Calculated properties

Formula; Symmetry; Case; Method; Volume [Å³ per atom]; lab value
tetragonal Cr-Ir-Au compound Cr2IrAu5; I4/mmm, no. 139; -; r²SCAN+rVV10; 16.1; -
γ-H2CdO2; -; biaxially strained by +1% in the (001) plane; SevenNet-l3i5 (machine-learned potential); 10.5; unstrained H2CdO2 (Cm): volume = 9.85 Å³/atom (diffraction)
tetragonal Zr-In-Ga compound ZrIn2Ga; I4/mmm, no. 139; -; vdW-DF2; 23.5; -
rhombohedral GaAl2B2Sb5; R3m, no. 160; -0.5% [0001] uniaxial strain; PBEsol; 24.2; -